Calculated properties

Formula  Space group  Case  Method  Remark  Calculated band gap [eV]  expt.
AlB2-type TaB2  -  -  HSE06 hybrid DFT  -  0.00  band gap 0 eV (metallic, no gap)
TaS2  R-3m  -  HSE06+D3(BJ)  -  0.00  -
Al2SbAs  Cmmm, no. 65  3/3 superlattice  HSE06 hybrid DFT  -  1.53  -
YScN2  P4/mmm, no. 123  1/1 superlattice  HSE06 hybrid DFT  -  0.98  -
Sc2Te3  I41md  -  DD-PBE0  -  2.54  -
Co4Fe2AlGa  Pmmn, no. 59  2/2 superlattice  r2SCAN meta-GGA  -  0.00  -
SbGaSe2Te  R3m, no. 160  -  B3LYP  -  0.64  -
Sn2SeS  P-1, no. 2  2/2 superlattice  r2SCAN+rVV10  -  0.43  -
CdHgS2  R3m, no. 160  -  HSE06@PBE  -  1.04  -
CaMnO2  P4/mmm, no. 123  1/1 superlattice  HSE06 hybrid DFT  not the ground state  2.06  -
In2O  -  two-dimensional crystal, bilayer, 180° twist, In above subsurface In  HSE06 hybrid DFT  -  0.00  -
USbAsO6  Cm, no. 8  1/1 superlattice  HISS+SOC  -  3.40  -
tetragonal Mo2B  I4/mcm, no. 140  -  r2SCAN+SOC  -  0.00  band gap 0 eV (a metal, no gap)
MgAgAs-type YbPdSb  -  -  optB88-vdW  4f levels left out  0.00  -
Ca2Ag3Ga  R-3m, no. 166  -  r2SCAN+SOC  -  0.00  -
MgZnSbN3  Cm  2 + 2 superlattice  HSE06 hybrid DFT  -  2.08  -
Ba2Au2GaSn  Pmc21, no. 26  1/1 superlattice  vdW-DF-cx  -  0.00  -
Sc4Os3Ru3Co2  R-3m, no. 166  2/2 superlattice  BEEF-vdW  -  0.00  -
Y4CdAuZn2  Pmm2  1 + 1 superlattice  r2SCAN meta-GGA  -  0.00  -
Y2NiRh  Pmmn  2 + 2 superlattice  HSE06 hybrid DFT  -  0.00  -
Ca2LiCdGa6  P-4m2  2 + 2 superlattice  HISS  -  0.00  -
MoCoRhGa  P4/nmm  1 + 1 superlattice  r2SCAN meta-GGA  -  0.00  -
SiGeS2Se2  C2/m  2 + 2 superlattice  HSE06+D3  -  2.72  -
ZrTiTaVN2  Pmm2, no. 25  1/1 superlattice  PBEsol+DMFT  -  0.00  -
chalcopyrite ZnSiP2  I-42d  -  HSE06 hybrid DFT  -  2.03  band gap 2.17 eV (chalcopyrite)
Zn2Sn2Ge2P2BiAs  P1  1 + 1 superlattice  v2-sregTM  -  0.00  -
LaAsTe  Pnma, no. 62  -  r2SCAN meta-GGA  -  0.00  -
TiRh4ZnCdAl  P4/mmm  3 + 3 superlattice  DFT (PBEsol)  -  0.00  -
Ti2Au  I4/mmm, no. 139  -  HSE06 hybrid DFT  -  0.00  -
ZrCuGa  P63/mmc, no. 194  -  HSE06 hybrid DFT  -  0.00  -
Ti2Fe2Ir2AlGa  P-4m2, no. 115  1/1 superlattice  vdW-DF-cx  doubtful: the gap is so narrow that the bands may be crossed or inverted  0.04  -
Sc3ZnN  Pm-3m, no. 221  -  HSE06 hybrid DFT  -  0.00  -